Calculations on rhombohedral BeCdZn2S4 (space group R3m) with HSE yield a calculated band gap of 2.87 eV.
Calculations on orthorhombic Cu2SiS3 (space group Cmc21) (ε_[100] = -1%, uniaxial) with B3LYP yield a calculated band gap of 2.72 eV. As measured, unstrained Cu2SiS3 (Cc) has a band gap of 2.56 eV (powder).
With HSE, we obtain for NaAgCdGeO4 (space group I-4) a calculated band gap of 2.18 eV.
With HSE06+D3(BJ), we obtain for trigonal ZrSSe (space group P3m1) a calculated band gap of 0.97 eV. In experiments on ZrSSe (P-3m1), the band gap is 1.46 eV (single crystal, n-type, approximate).
Calculations on BaSrSn2S4 (space group P2/m) with evGW0@r²SCAN yield a calculated band gap of 1.84 eV.
Calculations on monoclinic BSF (space group P21/m) with DD-PBE0 yield a calculated band gap of 5.47 eV.
With HISS+SOC, we obtain for Rb2Cu2SSe (space group Amm2) a calculated band gap of 3.03 eV.
With HISS, we obtain for orthorhombic WMoRu3Ir3 (space group Amm2) a calculated band gap of 0.00 eV.
Calculations on rutile germanium(IV) oxide (space group P42/mnm) (ε_[110] = -1%, uniaxial) with HSE yield a calculated band gap of 3.84 eV. Measurements on unstrained GeO2 (rutile, P42/mnm) find a band gap of 4.68 eV (10 K, optical absorption).
Calculations on tetragonal Cr2Sn (space group I4/mmm) with HSE yield a calculated band gap of 0.00 eV.
With HSE, we obtain for rhombohedral Na5H4F (space group R-3m) a calculated band gap of 4.75 eV.
Calculations on tetragonal Rh4Ni (space group I4/m) with HSE yield a calculated band gap of 0.00 eV.
With rev-vdW-DF2, we obtain for monoclinic gold monosulfide (AuS) (space group C2/m) a calculated band gap of 0.32 eV.
Calculations on orthorhombic Cs2H2FBr3 (space group Fmm2) (in the Cs2H2FCl3 lattice) with evGW0@r²SCAN yield a calculated band gap of 7.01 eV.
With HSE, we obtain for chalcopyrite magnesium silicon arsenide a calculated band gap of 1.81 eV. Measurements on it find an optical gap of 1.83 eV (at an unstated temperature).
Calculations on monoclinic NiAg4Sn (space group C2/m) (in the PdAg4Sn lattice) with PBEsol+DMFT yield a calculated band gap of 0.00 eV.
With GGA-PBEsol, we obtain for Hf4ZnN2S (space group P-6m2) a calculated band gap of 0.00 eV.
Calculations on orthorhombic HfAuAgZn (space group Imm2) with DFT-LDA yield a calculated band gap of 0.00 eV.
With r²SCAN+SOC, we obtain for rhombohedral BaLa2SnO6 (space group R3) (ε_[0001] = +3%, uniaxial) a calculated band gap of 3.74 eV.
Calculations on orthorhombic Cs2CaTe2 (space group Ibam) with DFT-LDA yield a calculated band gap of 2.21 eV.
With HSE, we obtain for tetragonal ordered Cd0.75Mg0.25Se (space group I-42m) a calculated band gap of 1.99 eV.
With HSE, we obtain for orthorhombic Nb2VCu2 (space group Fmmm) a calculated band gap of 0.00 eV.
Calculations on trigonal SrZrCu2Zn2 (space group P-3m1) with DFT-LDA yield a calculated band gap of 0.00 eV.
With PBE0-1/3+SOC, we obtain for In3GaAl3As7 (space group R3m) a calculated band gap of 1.98 eV.